Computed values

cubic perovskite thallium manganese chloride (space group Pm-3m) by PBE+D3 (remark: D3 may have made this false) -> spin magnetic moment of Mn 4.26 Bohr magnetons; vs experiment: TlMnCl3 (phase not stated): ordered moment 4.7 μB (for Mn, 4.2 K, neutron diffraction)
CdI2-type manganese(II) iodide by vdW-DF3-opt2 -> spin magnetic moment of Mn 4.37 Bohr magnetons; vs experiment: ordered moment 4.6 μB (trigonal, for Mn, 1.3 K)
spinel manganese thiochromite by DFT-PBE -> spin magnetic moment of Mn 3.86 Bohr magnetons, spin magnetic moment of Cr 2.54 Bohr magnetons; vs experiment: ordered moment 4.7 μB (powder, for Mn, 4.2 K, neutron diffraction), ordered moment 3 μB (powder, for Cr, 4.2 K, neutron diffraction)
Cu2MnIn (space group Fm-3m) by DFT-PBEsol -> spin magnetic moment of Mn 3.51 Bohr magnetons